Computed values

In experiments on unstrained Fe2CoGe (F-43m), the saturation moment per atom is 1.25 μB (polycrystal, 5 K, SQUID magnetometry at 5 T).
Task: estimate the rMS-RPBEl result for inverse Heusler Fe<sub>2</sub>CoGe (+1% uniaxial strain along [001]).
Answer: total magnetic moment per atom 1.26 μB/atom

Q: What does PBEsol+SOC give for Co<sub>4</sub>AgIr (P4/mmm, No. 123)?
A: The total magnetic moment per atom is 1.09 μB/atom.

Q: What does TASK give for MnNbZn<sub>4</sub> (F-43m, No. 216)?
A: The total magnetic moment per atom is 0.07 μB/atom.

Task: estimate the TM result for SrMnSeO<sub>6</sub> (P312, No. 149) (on the lattice of SrMnSO6).
Answer: total magnetic moment per atom 0.33 μB/atom

Task: estimate the r²SCAN result for MoPt<sub>3</sub> (Pm-3m, No. 221) (+1.5% biaxial strain in the (001) plane, other dimensions held).
Answer: total magnetic moment per atom 0.53 μB/atom

Q: What does TM give for LaMn2Si2N (Cmmm) (+0.5% uniaxial strain along [100])?
A: The total magnetic moment per atom is 0.00 μB/atom.

Task: estimate the N12 result for In<sub>2</sub>MnZnF<sub>6</sub> (Fm-3m, No. 225).
Answer: total magnetic moment per atom 0.50 μB/atom

Q: What does TM give for MnBBiO (Pmc2<sub>1</sub>, No. 26)?
A: The total magnetic moment per atom is 0.00 μB/atom.

Task: estimate the TASK result for CoPtBr<sub>6</sub> (C2/m, No. 12) (spins ferromagnetic).
Answer: total magnetic moment per atom 0.38 μB/atom

Q: What does PBEsol give for Ir<sub>2</sub>Co<sub>7</sub>Ni (P3m1, No. 156) (at 5 GPa)?
A: The total magnetic moment per atom is 1.20 μB/atom.

Q: What does vdW-DF2 give for Mg2NiGaO6 (R3) (+1% biaxial strain in the (0001) plane, other dimensions held)?
A: The total magnetic moment per atom is 0.10 μB/atom.

Q: What does r²SCAN give for PuCu<sub>2</sub>Si<sub>2</sub> (I4/mmm, No. 139)?
A: The total magnetic moment per atom is 0.00 μB/atom.

Task: estimate the r²SCAN result for Sr<sub>3</sub>TiFe<sub>2</sub>O<sub>9</sub> (P4/mmm, No. 123) (+1.6% uniaxial strain along [110], other dimensions held).
Answer: total magnetic moment per atom 0.53 μB/atom

Task: estimate the HSE06 result for Ca<sub>3</sub>HfTiMnO<sub>9</sub> (P3m1, No. 156).
Answer: total magnetic moment per atom 0.20 μB/atom

In experiments on unstrained Fe0.25Co0.25Ni0.25Pt0.25 (alloy, Fm-3m), the saturation moment per atom is 1.456 μB (50 K, isothermal magnetization curve).
Task: estimate the PBEsol result for FeCoPtNi (Pmmm, No. 47) (+1% uniaxial strain along [010]).
Answer: total magnetic moment per atom 1.39 μB/atom

Task: estimate the r²SCAN result for Ce<sub>2</sub>PdGe (P2<sub>1</sub>/m, No. 11).
Answer: total magnetic moment per atom 0.55 μB/atom

Task: estimate the HSE06 result for IrCo<sub>5</sub> (P-62m, No. 189) (+1.2% shear strain between [1-100] and [0001]) (remark: doubtful: the cell isn't fully relaxed).
Answer: total magnetic moment per atom 1.78 μB/atom

Task: estimate the MS1 result for TaVSe<sub>4</sub> (P2/m, No. 10).
Answer: total magnetic moment per atom 0.29 μB/atom

When unstrained Pd3Co (phase not stated) is measured, the saturation moment per atom is 0.84 μB.
Task: estimate the LDA result for Pd3Co (P63/mmc) (+1.5% biaxial strain in the (0001) plane).
Answer: total magnetic moment per atom 0.78 μB/atom

Task: estimate the BEEF-vdW result for Ti<sub>2</sub>Ir<sub>5</sub>Mn (Amm2, No. 38).
Answer: total magnetic moment per atom 0.38 μB/atom

Q: What does PBEsol give for BiNiO<sub>3</sub> (Imma, No. 74)?
A: The total magnetic moment per atom is 0.08 μB/atom.

Q: What does WC give for Fe<sub>6</sub>GaIn (P4/mmm, No. 123)?
A: The total magnetic moment per atom is 1.77 μB/atom.

Q: What does r²SCAN give for Cs<sub>4</sub>NiO<sub>4</sub> (C2/m, No. 12)?
A: The total magnetic moment per atom is 0.22 μB/atom.

Task: estimate the r²SCAN+SOC result for Ni<sub>9</sub>ZnSb<sub>2</sub> (P4/mmm, No. 123).
Answer: total magnetic moment per atom 0.08 μB/atom